Crystal & Symmetry & System & Functional & Result & experiment \\
\hline
AlBN2 & R3m & +1% biaxial strain in the (0001) plane & r²SCAN & theoretical energy band gap 3.8 eV & - \\
Cs$_4$PbSnSe$_6$ & #8 & (001) plane strained biaxially by +3% & GGA-PBE & theoretical energy band gap 1.1 eV & - \\
AuScZr2O6 & Pmm2 & - & GGA-PBEsol & atomic volume 14 Å3/atom & - \\
Zr4Al2CN & P-3m1 & - & PET-OMAD-S (machine-learned potential) & bulk modulus K 124 GPa & - \\
tantalum(V) oxide & #139 & - & mBJ & theoretical smallest direct gap 3.175 eV & Ta2O5 (Amm2): band gap = 4.0 eV (powder, diffuse reflectance) \\
CsTaS3 & P63mc & +1% biaxial strain in the (0001) plane & r²SCAN & unit-cell edge length a 7.491 Å; length of lattice vector c 6.034 Å; density ρ 4.644 g/cm^3; mean nearest-neighbour distance 2.601 Å; shortest Cs–neighbor distance in the first coordination shell 3.750 Å; maximum first-shell Cs–neighbour separation r$_{max}$ 3.832 Å & - \\
Co$_2$Ag$_2$AlP & #156 & - & SevenNet-l3i5 (machine-learned potential) & bulk modulus K 88 GPa & - \\
LaTiAsO$_6$ & #149 & same cell size and shape as LaTiSbO$_6$ & PBEsol+U & theoretical energy band gap 2.3 eV & - \\
HgBe$_3$S$_4$ & #156 & - & HSE06@PBE & theoretical smallest direct gap 1.979 eV & - \\
rocksalt barium monoselenide & #225 & - & GGA-PBE & atomic volume 37 Å3/atom & volume = 35.94 Å³/atom (diffraction) \\
high-temperature clinoenstatite (magnesium metasilicate) & - & (010) plane strained biaxially by -1% & HSE06@PBE & theoretical smallest direct gap 6.601 eV & unstrained MgSiO3 (enstatite, Pbca): band gap = 8.8 eV (300 K, normal-incidence specular reflectance) \\
GeSi$_4$C & #156 & - & r²SCAN & atomic volume 17 Å3/atom & - \\
ordered RbGe$_{0.5}$Sn$_{0.5}$I$_{0.5}$Br$_{2.5}$ & #47 & - & GGA-PBEsol & atomic volume 36 Å3/atom & - \\
GaTe & - & sheet, +1% biaxial strain in its plane & GGA-PBEsol & electron effective mass 0.26 m0 & - \\
Cd$_3$Hg$_3$S$_5$Te & #156 & - & PET-OMat-S (machine-learned potential) & bulk modulus K 47 GPa & - \\
Ba$_3$PBi & #187 & - & HSE06@PBE & theoretical smallest direct gap 0.985 eV & - \\